DFT results

Crystal  Space group  Case  Functional  Result  lab value
KPd2In3  R-3m  -  r²SCAN+rVV10  calculated E_gap 0.0 eV  -
hexagonal Sb₂O₃  P6₃  -  PBE  mass density 2.55 g/cm3; decomposition energy (negative if stable) 30 meV/atom; E_coh 4.20 eV atom⁻¹  Sb2O3 (phase not stated): density = 5.5 g/cm³, cohesive energy = 4.14 eV per atom (heats of formation)
LiBaLaBeO4  Cmc21  -  PBE  magnetization M 0.0 μB per atom  -
orthorhombic RbFeO₂  Pna2₁  -  r2SCAN  formation energy -1.8 eV atom⁻¹  -
tetragonal BaCu₄O₃  I4̄  -  r2SCAN  mean atomic volume 16 Å³ per atom  -
orthorhombic NaAlF₄  Cmcm  -  PBE0  magnetization M 0.0 μB per atom  -
orthorhombic PbPoS₃  Pnma  -  r²SCAN+rVV10  mean atomic volume 26 Å³ per atom  -
rhombohedral NaMnBr₃  R3̄  -  r²SCAN+U  calculated E_gap 4.1 eV  -
CoAsS  Pca21  -  r2SCAN  mass density 6.41 g/cm3; decomposition energy (negative if stable) 6 meV/atom; E_coh 3.99 eV atom⁻¹  density = 6.33 g/cm³ (cobaltite, natural mineral)
tetragonal AgInI₂  I4/mcm  -  HSE06  calculated direct band gap 1.34 eV; mass density 5.75 g/cm3; decomposition energy (negative if stable) 29 meV/atom  -
monoclinic Tl₃Be₂Br₁₁  C2  -  r²SCAN+rVV10  calculated direct band gap 2.10 eV  -
trigonal Ni₄Mn₅F₁₈  P321  -  HSE06  calculated direct band gap 4.68 eV; mass density 4.33 g/cm3  -
tetragonal LaPt₂Si₂  P4/nmm  spin-paired calculation  PBE  mass density 10.50 g/cm3; E_coh 6.00 eV atom⁻¹; DOS at EF 0.55 per eV per atom  -
tetragonal Sr₂ScPaO₆  I4/m  -  PBE  mean atomic volume 15 Å³ per atom  -
2H-WSeS  -  -  HSE06  calculated direct band gap 2.10 eV  WSeS (alloy, P63/mmc): optical gap = 1.77 eV (1 layer, micro-photoluminescence peak)
orthorhombic KMgInSb₂  Pmc2₁  -  HSE06  calculated E_gap 0.6 eV  -
rhombohedral Rb₃Mo₂Br₉  R3m  -  r²SCAN+U+rVV10  calculated direct band gap 3.00 eV  -
monoclinic IrBi₂  P2₁/c  -  r²SCAN+rVV10  mass density 13.68 g/cm3; decomposition energy (negative if stable) -14 meV/atom; E_coh 4.29 eV atom⁻¹; DOS at EF 0.07 per eV per atom  -
monoclinic LiMnGe₂O₆  C2/c  -  r2SCAN  mean atomic volume 11 Å³ per atom  -
orthorhombic CsMgPO₄  Pnma  -  r2SCAN  mean atomic volume 17 Å³ per atom  volume = 17.02 Å³/atom (293 K, diffraction)
tetragonal CuMg₂ScS₄  P4/mmm  -  r2SCAN  mass density 3.43 g/cm3; decomposition energy (negative if stable) 128 meV/atom; E_coh 4.35 eV atom⁻¹; DOS at EF 0.27 per eV per atom  -
orthorhombic BeHF  Pna2₁  -  r²SCANh  calculated E_gap 7.0 eV  -
monoclinic La₂AuN₂F  P2/m  -  r2SCAN  mean atomic volume 20 Å³ per atom  -
tetragonal LaTa₂Si₂C  P4/mmm  -  r2SCAN  mass density 8.96 g/cm3; decomposition energy (negative if stable) 64 meV/atom; E_coh 6.79 eV atom⁻¹; DOS at EF 0.54 per eV per atom  -